Computed values

At the r2SCAN level, Na2HfTeO6 (#163) shows a density of 5.47 g/cm³ and a cohesive energy of 4.96 eV/atom. At the BEEF-vdW level, the Zr-Co compound Zr3Co (#62) shows a density of 6.83 g/cm³, an energy above competing phases of 26 meV/atom and a states at Fermi level of 1.51 per eV per atom. Experiment gives Zr3Co (PuBr3 (BRe3) type, Cmcm) a density of 7.07 g/cm³. According to r2SCAN, the tungsten copper silicide W8CuSi15 (#99) has a volume of 13.4 Å³ per atom. According to r2SCAN+rVV10, the titanium niobium sulfide TiNb3S6 (#182) has an energy of formation of -1.49 eV per atom. At the r2SCANh level, Ba3NF3 (#11) shows a net moment of 0.00 μB per atom. At the r2SCAN level, the (001) surface of WIr (P2/m) (remark: on (001), next to Ir) shows a barrier to splitting gaseous H2O in r2SCAN of 0.92 eV, a barrier to splitting adsorbed H2O in r2SCAN of 1.30 eV, a transition-state energy for splitting H2O in r2SCAN of 0.92 eV and an energy of H2O's fragments side by side in r2SCAN of 0.37 eV. According to SCAN, the molybdenum oxide MoO3 (#197) has a volume of 13.3 Å³ per atom. Experimentally, MoO3 (Pnma) has a volume of 12.69 Å³/atom (diffraction). At the r2SCAN level, the titanium tungsten oxide Ti2WO7 (#12) shows a net moment of 0.00 μB per atom. According to DD-r2SCANH with spin-orbit coupling, Ba3Sr6Mg6Cu6As4P8 (C2/m) has an excess of the least direct gap over the band gap by DD-r2SCANH of 0.61 eV. According to r2SCAN, a TeSe2(310) slab (#5) has a surface energy of 0.11 J/m². According to r2SCAN+U ΔSCF, scaled to measurement, BaSrLuH7 (C2/c) (remark: in a strongly distorted host) has an estimated energy of Ce³⁺'s lowest 4f-5d absorption of 2.34 eV. At the r2SCAN level, the Fe-Co-Zn compound Fe4CoZn4 (#139) shows a volume of 12.4 Å³ per atom. According to r2SCAN, the calcium manganese titanium oxide Ca2MnTiO6 (#14) has a volume of 10.7 Å³ per atom. According to r2SCAN+rVV10, In2AlN3 (Cmc21) has a density of 6.12 g/cm³, an energy above competing phases of 8 meV/atom and a cohesive energy of 4.56 eV/atom. According to r2SCAN, a Li4ZnTeO6(11-2) slab (#15) has a surface energy of 0.85 J/m². According to r2SCAN, the (103) surface of Rh5Cu (P4/mmm) has a surface energy of 2.13 J/m². At the r2SCAN level, the Ti-Fe-Hg compound Ti4Fe3Hg3 (#123) shows an energy of formation of -0.11 eV per atom. At the r2SCAN level, CeCmO4 (#166) shows a volume of 13.3 Å³ per atom. At the r2SCAN level, the (110) surface of B2O3 (Pbcn) shows an ionization potential of 8.23 eV. According to r2SCAN+rVV10, the (012) surface plane of sodium lithium tin nitride NaLiSn2N2 (#31) (remark: perhaps lowered by a distortion) has a surface energy of 0.96 J/m². According to r2SCAN, the barium titanium oxide Ba4Ti11O26 (#1) has a net moment of 0.00 μB per atom. According to r2SCAN, the Ti-Al-Bi compound Ti7Al4Bi2 (#11) has a density of 5.80 g/cm³, a cohesive energy of 4.32 eV/atom and a states at Fermi level of 0.538 per eV per atom. According to r2SCAN, ScTa24As16S16 (#6) has an elongation of the equilibrium shape of 1, a flatness of the equilibrium shape of 3.61, a share of the equilibrium shape on its main form of face of 63 %, a mean surface energy of the equilibrium shape of 0.61 J/m², a formation energy of a 5 nm particle of -0.698 eV per atom and a sphericity of the equilibrium shape of 0.70. At the r2SCAN+rVV10 level, the tin telluride SnTe (#148) shows an energy of formation of -0.11 eV per atom. In the lab, SnTe (Fm-3m) shows a formation enthalpy of -61.3 kJ/mol (298 K).